{"compound": "TeAsCl", "space_group": "P63mc", "system": "+2.4% uniaxial strain along [1-100]", "method": "PET-MAD-S 1.6+D3(BJ) (machine-learned potential)", "volume per atom [Å^3/atom]": 27}
{"compound": "Al3 Ga1 N4", "space_group": "R3m", "method": "PET-MAD-S 1.6 (machine-learned potential)", "volume per atom [Å^3/atom]": 11}
{"compound": "Sr5Mg", "space_group": "P4/mmm", "method": "PBEsol", "volume per atom [Å^3/atom]": 47}
{"compound": "Co4 Ir5 Rh1", "space_group": "Amm2", "method": "PBEsol", "volume per atom [Å^3/atom]": 13}
{"compound": "Co1 Ni3", "space_group": "I4/mmm", "method": "AM05", "volume per atom [Å^3/atom]": 10}
{"compound": "As1 Ba3 N1", "space_group": "P6₃/mmc", "method": "rev-vdW-DF2", "volume per atom [Å^3/atom]": 31}
{"compound": "HfNb3AuIn", "space_group": "P1", "method": "r2SCAN", "volume per atom [Å^3/atom]": 19}
{"compound": "As4 Ga2 In3 Sb1", "space_group": "R3m", "system": "at a pressure of 1.5 GPa", "method": "PBEsol", "volume per atom [Å^3/atom]": 26}
{"compound": "Ir7 Zn1", "space_group": "Fm3̄m", "method": "PBEsol", "volume per atom [Å^3/atom]": 14}
{"compound": "spinel CdAl₂O₄", "method": "r2SCAN", "volume per atom [Å^3/atom]": 10}
{"compound": "Cs1 F6 Ga1 Sn1", "space_group": "P1", "system": "-3.6% axial strain in the [001] direction", "method": "AM05", "volume per atom [Å^3/atom]": 19}
{"compound": "CdSnF6", "space_group": "Fm-3m", "system": "at 16 GPa", "method": "WC", "volume per atom [Å^3/atom]": 16, "measured": "CdSnF6 (R-3) at ambient pressure: volume 15.06 Å³/atom (diffraction)"}